Simulation summary

crystal, symmetry, system, measured, functional, remark, result
orthorhombic ordered ZnS0.75Se0.25, Pmm2, "Bi_{Se}, 1 in 4", -, GGA-PBEsol, "doubtful: the moment doesn't fit the electron count, so bands are partly filled on this k-mesh", total spin magnetic moment of the cell 0.776 μB; max. atomic spin moment m_s 0.208 μB
(11-20) rhombohedral ordered Si0.5Ge0.5 surface, R-3m, "7.9 Å film, hydrogen-capped", -, SevenNet-0 (machine-learned potential), -, surface energy referenced to the bulk and molecular H2 0.117 J/m2
r-boron nitride, R3m, "nanosheet, 5 layers", -, TPSS, -, average electron effective mass 0.48 m₀
monoclinic Nb2ScYO8, P2, -, -, GGA-PBEsol, doubtful, V/N 11.6 A^3/atom
(100) tetragonal Ni2CaP2 surface, I4/mmm, 3.9 Å film, -, GGA-PBE, -, work function φ 3.75 eV
tetragonal dimanganese boride, I4/mcm, -, -, revPBE, doubtful, average DOS within approximately ±0.2 eV of the Fermi level 0.838 states/eV per atom
β-NaS, P63/mmc, -, "formation enthalpy -398 kJ/mol for Na2S2 (powder, 298.15 K, experimental value quoted from the National Bureau of Standards tables)", GGA-PBEsol, doubtful: it includes the strain energy of another functional's geometry, heat of formation -0.85 eV per atom
rhombohedral Al2InYO6, R32, -, -, GGA-PBEsol, doubtful: it includes the strain energy of another functional's geometry, heat of formation -2.87 eV per atom
CoCu4, C2/m, -, -, GGA-PBEsol, -, average DOS within approximately ±0.2 eV of the Fermi level 0.736 states/eV per atom; spin polarisation of the electronic states near the Fermi level -53.91 %; max. atomic spin moment m_s 1.377 μB
rhombohedral chromium silicon telluride, R-3, "neutral C_{i}, 30-atom cell, from the pure elements", -, r²SCAN, doubtful: it includes the strain energy of another functional's geometry, formation enthalpy 3.39 eV
(100) tetragonal ordered GaP0.4As0.4Sb0.2 surface, I-4m2, 8.0 Å film, -, GGA-PBEsol, -, specific surface energy 0.69 J/m2
(010) α-molybdenum digermanide surface, -, 3.5 Å film, -, GGA-PBE, -, average DOS within approximately ±0.2 eV of the Fermi level 0.696 states/eV per atom
MgCd2ZnS4, P3m1, "(11-20) surface, 6.0 Å film", -, PW91, -, IP 6.12 eV
monoclinic PtNi3Ge2Si2, Pm, -, -, GGA-PBE, -, average DOS within approximately ±0.4 eV of the Fermi level 0.318 states/eV per atom; ΔE_mix vs. P21/m Ni2GeSi and P21/m Pt2GeSi -0.257 meV per atom
(110) rock salt tantalum monocarbide surface, -, 11.0 Å film, -, vdW-DF-C09, -, average DOS within approximately ±0.2 eV of the Fermi level 0.358 states/eV per atom
orthorhombic Ti2Cu2Rb2PN3, Fmm2, -, -, GGA-PBEsol, doubtful: the cell and its end members may not have kept one structure, ΔE_mix vs. P-4m2 RbCuTiN2 and P-4m2 RbCuTiP2 -12.82 meV per atom
double perovskite tricalcium tungstate, -, "Cl_{O} (site 3 of 3), 8.33% Cl", -, GGA-PBEsol, -, total spin magnetic moment of the cell 0.959 μB; max. atomic spin moment m_s 0.519 μB
orthorhombic BiAgS, Pnma, -, -, PET-OMat-S (machine-learned potential), without LO-TO splitting, top zone-centre optical mode 295 cm⁻¹
magnesium aluminum hydride, -, nanosheet, -, GGA-PBEsol, -, IP 7.73 eV
GaAlPAs, Pmm2, "neutral P vacancy (site 2 of 3), 24-atom cell, from the pure elements", -, SevenNet-l3i5 (machine-learned potential), "doubtful: the cells may differ in a second way, such as a distortion that only some of them made, so their differences needn't come from the stated change", formation enthalpy 3.24 eV
(10-10) hexagonal magnesium stannide surface, P-62m, 19.4 Å film, -, AM05, -, average DOS within approximately ±0.2 eV of the Fermi level 0.423 states/eV per atom
monoclinic ZnHgCdTe3, Cm, -, -, GGA-PBEsol, doubtful: it includes the strain energy of another functional's geometry, heat of formation -0.29 eV per atom
monoclinic ordered Ga0.75Al0.25P0.75As0.25, Cm, -, -, GGA-PBE, -, shortest interatomic distance 2.369 Å
SrSnPb2, P4/mmm, -, -, MACE-MPA-0 (machine-learned potential), doubtful: the cell and its end members may not have kept one structure, ΔE_mix vs. Pm-3m SrPb3 and Pm-3m SrSn3 1.115 meV per atom
orthorhombic NiPtGe2, Pmn21, -, -, PET-OMat-S (machine-learned potential), -, heat of formation -0.36 eV per atom
(001) table salt surface, -, 8.4 Å film, "bulk NaCl (NaCl structure, Fm-3m): band gap 8.6 eV", GGA-PBEsol, -, theoretical bandgap energy 5.03 eV
beta-HgS, F-43m, "(110) surface, 16.7 Å film", -, vdW-DF-cx, -, EA 5.34 eV
cubic PdCdLi2, Fm-3m, "Ga_{Pd}, 1 in 8", -, optB88-vdW, doubtful: it includes the strain energy of another functional's geometry, energy of substitution 0.53 eV
O3-type sodium cobalt oxide, -, -, -, GGA-PBEsol, -, heat of formation -1.37 eV per atom
hexagonal Ag3Li, P63/mmc, "Zn_{Li}, under +3% of biaxial strain in the (0001) plane, 16.7% Zn", -, r2SCAN+SOC, doubtful, average DOS within approximately ±0.4 eV of the Fermi level 0.239 states/eV per atom
(110) tetragonal Al3Rh surface, P4/mmm, 4.0 Å film, -, GGA-PBEsol, -, average DOS within approximately ±0.2 eV of the Fermi level 0.570 states/eV per atom
monoclinic zirconium trisulfide, P21/m, -, -, GFN1-xTB (tight binding), doubtful: it relaxed to a cell whose proportions differ from the given one's by over 8%, VRH shear modulus G 23.21 GPa; modulus of elasticity (Hill average) 60.87 GPa; ν_H 0.311